Calculated properties

hybrid DFT (HSE06) run on Ge2PBr, 2D sheet finished: E_vac − E_CBM = 4.12 eV
DFT (PBEsol) run on MnInAl [Fmmm], Ge incorporated on the Al sublattice (Ge_Al), with 12.5% germanium finished: unit-cell edge length a = 5.502 Å, cell length b = 8.390 Å, length of lattice vector c = 9.164 Å, mean dopant-site bond length (CN = 10) = 2.808 Å, relative change in mean atomic volume = -0.605 %
DFT (PBEsol) run on Fe4SbAs3S4 [P1] finished: crystallographic density Dx = 6.691 g cm⁻³, average nearest-neighbour interatomic distance = 2.236 Å, unit-cell edge length a = 5.663 Å, cell length b = 5.747 Å, length of lattice vector c = 5.757 Å, average distance d_avg from Sb to the 4 nearest atoms = 2.462 Å
DFT (PBEsol) run on TiAl2 [Cmmm] finished: mean atomic volume = 15.6 A^3/atom; vs measured: volume = 16.09 Å³/atom (diffraction)
HSEsol run on beta-Sn3N4 finished: calculated band gap = 1.31 eV; vs measured: Sn3N4 (Fd-3m): band gap = 1.6 eV (powder, soft X-ray absorption and emission spectroscopy)
SevenNet-l3i5 (machine-learned potential) run on (001)-oriented rutile-type CrO2 surface, 7.2 Å slab finished: surface energy σ = 1.37 J/m²
DFT (PBE) run on SnSiGe2 [R3m], (11-20) surface, 8.2 Å film, hydrogen-capped finished: calculated band gap = 1.04 eV
DFT (PBEsol) run on (11-20)-oriented In3NPAs surface [P3m1], 4.0 Å slab finished: average nearest-neighbour interatomic distance = 2.299 Å, slab thickness d between the centres of the outermost atoms = 2.955 Å, shortest nearest-neighbor distance = 2.063 Å